{"compound": "Al8 As4 Ga1 In1 P6", "space_group": "No. 6", "system": "under biaxial strain of -0.75% in the (001) plane", "method": "TASK", "hole effective mass mh* harmonically averaged over directions [m₀]": 0.345}
{"compound": "Fe2 Pt1 W1", "space_group": "No. 119", "method": "TASK", "theoretical electronic band gap [eV]": 0.0}
{"compound": "LiMgPdSn", "space_group": "P4/nmm", "measured": "LiMgPdSn (F-43m): volume = 16.54 Å³/atom (diffraction)", "method": "PET-OMat-S (machine-learned potential)", "volume [Å^3/atom]": 18}
{"compound": "Li2CdSiS2Se2", "space_group": "C2", "method": "DFT (LDA)", "formation energy per atom [eV/atom]": -1.0}
{"compound": "Al1 As4 B2 In1", "space_group": "No. 121", "method": "DFT-PBEsol", "remark": "doubtful: the gap is so narrow that the bands may be inverted", "electron band mass [m₀]": 0.23}
{"compound": "CrFe2Al", "space_group": "P4/mmm", "method": "MGGAC", "theoretical electronic band gap [eV]": 0.0}
{"compound": "Os2 Pu1", "space_group": "No. 227", "method": "DFT-r2SCAN", "remark": "doubtful", "magnetic moment [Bohr magnetons per atom]": 1.3}
{"compound": "In2 Pt1", "space_group": "No. 140", "system": "cell parameters taken from RhIn2", "method": "LDA (VWN)+SOC", "average DOS within approximately ±0.4 eV of the Fermi level [states/eV per atom]": 0.441}
{"compound": "Mo1 O6 Sr3", "space_group": "No. 14", "method": "DFT-PBEsol", "volume [Å^3/atom]": 14}
{"compound": "Cs2 Ni1 O6 Te1", "space_group": "No. 164", "method": "DFT-HSE06", "theoretical smallest valence-to-conduction band gap at the same k-point [eV]": 3.334}
{"compound": "S8 Ti1 W3", "space_group": "No. 187", "method": "HSE06+D3(BJ)", "average DOS within approximately ±0.4 eV of the Fermi level [states/eV per atom]": 0.091}
{"compound": "PtAg6", "space_group": "I4/mmm", "system": "on the lattice of NiAg6", "method": "DFT-HSE06", "theoretical electronic band gap [eV]": 0.0}
{"compound": "KMnVF6", "space_group": "P312", "method": "CHGNet 0.3.0 (machine-learned potential)", "GH [GPa]": 6.90, "Young's modulus E in the Hill approximation [GPa]": 18.60, "second-order elastic constant C11 [GPa]": 39.12, "second-order elastic constant C12 [GPa]": 21.71, "second-order elastic constant C13 [GPa]": 13.42, "second-order elastic constant C33 [GPa]": 21.25}
{"compound": "Ge1 Ir1 Mn1 Mo1", "space_group": "No. 216", "method": "DFT-PBEsol", "remark": "doubtful", "average DOS within approximately ±0.2 eV of the Fermi level [states/eV per atom]": 0.334, "Fermi velocity averaged over the Fermi surface [10⁵ m/s]": 3.403, "spin polarization around the Fermi energy [%]": 45.34, "GH [GPa]": 100.1, "Young's modulus E in the Hill approximation [GPa]": 264.6, "second-order elastic constant C11 [GPa]": 349.5}
{"compound": "Sn2Te2Se", "space_group": "Cmc21", "system": "-1.5% uniaxial strain along [100]", "method": "BEEF-vdW", "average DOS within approximately ±0.2 eV of the Fermi level [states/eV per atom]": 0.496}
{"compound": "C6H5ClN2", "space_group": "No. 2", "method": "DFT (LDA)", "remark": "doubtful: it includes the strain energy of another functional's geometry", "formation energy per atom [eV/atom]": -0.1}
{"compound": "Sr2SiGeH12", "space_group": "R-3m", "system": "+1.2% biaxial strain in the (0001) plane", "method": "GLLB-SC", "hole effective mass mh* harmonically averaged over directions [m₀]": 0.962}
{"compound": "Ag7 Pd2", "space_group": "No. 139", "method": "PET-OMat-S (machine-learned potential)", "bulk modulus [GPa]": 101}
{"compound": "As1 Bi1 Ga2 Sn4", "space_group": "No. 5", "method": "DFT-r2SCAN", "theoretical electronic band gap [eV]": 0.0}
{"compound": "O4 U1 Y1", "space_group": "No. 123", "system": "(001)-plane biaxial strain: +2.4%, cell clamped out of plane", "method": "DFT-HSE06", "remark": "doubtful", "average DOS within approximately ±0.2 eV of the Fermi level [states/eV per atom]": 0.121, "spin polarization around the Fermi energy [%]": 100}
{"compound": "Br5 Cs2 Rh1", "space_group": "No. 123", "method": "SevenNet-0 (machine-learned potential)", "remark": "without LO-TO splitting", "top zone-centre optical mode [1/cm]": 188}
{"compound": "Mn2 Zn3 Zr1", "space_group": "No. 123", "system": "under biaxial strain of -2% in the (001) plane", "method": "DFT-r2SCAN", "unit-cell parameter a [angstrom]": 3.056, "unit-cell edge length c [angstrom]": 9.923, "ρ [g/cm3]": 7.117, "mean NN distance [angstrom]": 2.683, "shortest bond length from Zn to its first coordination sphere [angstrom]": 2.636, "maximum first-shell bond length around zinc [angstrom]": 3.056}
{"compound": "Hf1 Po1 Se4", "space_group": "No. 10", "method": "LAK", "remark": "doubtful: it includes the strain energy of another functional's geometry", "formation energy per atom [eV/atom]": -0.7}
{"compound": "C1 Cl3 F3 Ge1", "space_group": "No. 12", "system": "uniaxially strained by +1% along [100]", "method": "GW (G₀W₀@r2SCAN)", "theoretical smallest valence-to-conduction band gap at the same k-point [eV]": 8.767}